First-principles data

- HfWS5 (space group I4mm): DFT (LDA) calculated VBM–CBM gap 0.00 eV
- Ta2O5 (tantalum pentoxide) (space group Cmmm), -1% uniaxial strain along [010]: PBE0+D3(BJ) calculated VBM–CBM gap 4.31 eV; vs lab value: unstrained Ta2O5 (phase not stated): band gap 3.9 eV
- Pb2TeSe (space group Pmc21): hybrid DFT (HSE06) calculated VBM–CBM gap 0.80 eV; vs lab value: PbSe0.5Te0.5 (alloy, Fm-3m): band gap 0.3 eV (300 K, optical gap)
- MoAsF (space group R3m), +1.5% uniaxial strain along [1-100]: GW (G₀W₀@PBE) calculated VBM–CBM gap 1.49 eV
- VAlO3 (space group R32), +1% biaxial strain in the (0001) plane: DFT-PBEsol calculated VBM–CBM gap 0.00 eV
- In9Al2GaTe3Se9 (space group P31m), +1% biaxial strain in the (0001) plane: r²SCAN+D3(BJ)-ATM calculated VBM–CBM gap 0.76 eV
- AgBGe (space group P63/mmc): rev-vdW-DF2 calculated VBM–CBM gap 0.00 eV
- rocksalt strontium telluride (space group Fm-3m), +2% uniaxial strain along [111], other dimensions held: AM05+SOC calculated VBM–CBM gap 1.51 eV; vs lab value: unstrained SrTe (Fm-3m): smallest direct gap 3.6 eV (optical spectroscopy)
- Mg2ZnO3 (space group P-3m1): DFT (LDA) calculated VBM–CBM gap 3.04 eV
- FeOCl-type zirconium nitride bromide, on the lattice of ZrNI: GLLB-SC calculated VBM–CBM gap 3.46 eV
- Ga2AlSb3 (space group Imm2), -1% uniaxial strain along [100]: HSE06@PBE (remark: doubtful: the k-mesh, or the interpolation on it, may be too coarse) calculated VBM–CBM gap 1.20 eV
- Al3PAs2 (space group I-4m2): GW (G₀W₀@PBE) calculated VBM–CBM gap 2.07 eV